AgAsO3 (R-3) was studied in r²SCAN, where its optical dielectric constant calculated with r2SCAN equals 4.42.
marcasite-type RuAs$_{2}$ was studied in r²SCAN+rVV10 (remark: without LO-TO splitting), where its highest optical phonon frequency at Γ equals 306 cm^-1.
Within HSE06, CrV$_{2}$O$_{5}$ (C2/c, No. 15) is found to have a magnetization M of 0.0 μB per atom.
Within r²SCAN, CrMnB$_{3}$ (Cmcm, No. 63) is found to have a volume per atom of 8 Å3/atom.
A neutral vacancy on the oxygen sublattice (v$_{O}$) in VReO$_{4}$ (C2/m, No. 12) was studied in r²SCAN, where its total magnetic moment change ΔM upon vacancy formation equals 0.35 Bohr magnetons.
cubic Laves phase ZrMo$_{2}$ was studied in r²SCAN, where its enthalpy of formation equals -0.1 eV atom⁻¹. In experiments on ZrMo2 (Fd-3m), the formation enthalpy is -17.4 kJ/mol (powder, high-temperature direct synthesis calorimetry).
Within r²SCAN, interstitial Mg in YHf3N4 (P63/mmc) is found to have a binding energy of a single interstitial Mg atom of -8.26 eV, an insertion voltage for a single Mg atom of -4.13 V, a volume change on inserting one Mg atom of 18.0 Å3 and a Mg-induced change in net cell magnetic moment (one atom added) of 0.00 Bohr magnetons.
Within r²SCAN, against HSE06's band edges, a sodium interstitial (Na$_{i}$) in Ag$_{2}$(ClO$_{4}$)(SCN) (C2/c, No. 15) is found to have a depth of the donor charge transition level from the CBM of 1.69 eV, an acceptor level above the VBM of 2.36 eV and an energy separation between the deepest defect level and the nearest band edge of 1.69 eV.
Within r²SCAN+rVV10, TaNi$_{2}$Te$_{2}$ (Pnma, No. 62) is found to have a volume per atom of 20 Å3/atom. Experiment gives it a volume of 19.68 Å³/atom (diffraction).
Within r²SCAN, Sc$_{2}$O$_{3}$ (R$\bar{3}$c, No. 167) is found to have an enthalpy of formation of -3.8 eV atom⁻¹. In the lab, Sc2O3 (Ia-3) shows a formation enthalpy of -3.9565 eV/atom (298 K).
Within band alignment in G0W0 (on r²SCAN's bands), the (1 1 0) surface of K$_{2}$Pb$_{2}$O$_{3}$ (I2$_{1}$3, No. 199) is found to have an ionization energy (G0W0) of 5.05 eV and an electron affinity χ at the G_0W_0 level of 2.14 eV.
The (1 3 $\bar{1}$) surface of Al$_{5}$Sb$_{3}$Te$_{3}$ (Cm, No. 8) was studied in r²SCAN+rVV10, where its surface energy γ equals 0.7 J m⁻².
Within r²SCAN, Sc$_{2}$VTe$_{4}$ (Cm, No. 8) is found to have a D$_{calc}$ of 5.53 g/cc, an energy above the convex hull of competing phases of 12 meV/atom and a cohesive energy (E$_{coh}$) of 4.32 eV atom⁻¹.
CuO (P4$_{2}$/mmc, No. 131) was studied in r²SCAN, where its volume per atom equals 11 Å3/atom. In the lab, CuO (C2/c) shows a volume of 10.13 Å³/atom (diffraction).
Hf5Sn4 (P63/mcm) was studied in r²SCAN+rVV10, where its enthalpy of formation equals -0.5 eV atom⁻¹.
Within r²SCAN, the (0 0 1) surface of Sm$_{3}$Si$_{6}$N$_{11}$ (P4bm, No. 100) (remark: may be polar) is found to have a surface energy γ of 2.2 J m⁻².
Al$_{6}$Ge$_{5}$ (R$\bar{3}$c, No. 167) was studied in HSE06, where its calculated energy gap equals 0.8 eV.
AgZnGaTe$_{3}$ (P$\bar{4}$, No. 81) was studied in r²SCAN+rVV10, where its enthalpy of formation equals -0.4 eV atom⁻¹.
Within r²SCAN+rVV10, YScIn (P6$_{3}$/mmc, No. 194) is found to have a volume per atom of 25 Å3/atom.
Within HSE06, LiBa$_{4}$CuO$_{4}$(CO$_{3}$)$_{2}$ (I$\bar{4}$2m, No. 121) is found to have a calculated minimum direct band gap of 3.43 eV and a calculated E$_{gap}$ with SO coupling of 2.69 eV.
The (0 0 1) surface of ZnAl$_{2}$Te$_{4}$ (I$\bar{4}$2m, No. 121) was studied in r²SCAN+rVV10 (remark: may be polar), where its surface energy γ equals 0.7 J m⁻².
Within r²SCAN, Ba3Si4P6 (P21/m) is found to have a K$_{0}$ of 55 GPa.
The (0 0 1) surface of Ti$_{5}$N$_{4}$ (I4/m, No. 87) was studied in r²SCAN (remark: on (001), next to Ti), where its dissociative adsorption barrier of gas-phase H$_{2}$ (r2SCAN) equals 0.19 eV, its r2SCAN activation energy for dissociation of adsorbed H$_{2}$ equals 0.35 eV, its E$_{TS}$(H$_{2}$ dissociation, r²SCAN) equals 0.19 eV and its DFT-r2SCAN energy of side-by-side H$_{2}$ dissociation products equals -0.75 eV.
Within PBEsol against the same mixture relaxed again, Ca3Rh4Ga4 (I-43m) (compare: mixture) is found to have an energy above the competing phase assemblage at the GGA-PBEsol level of 32 meV/atom.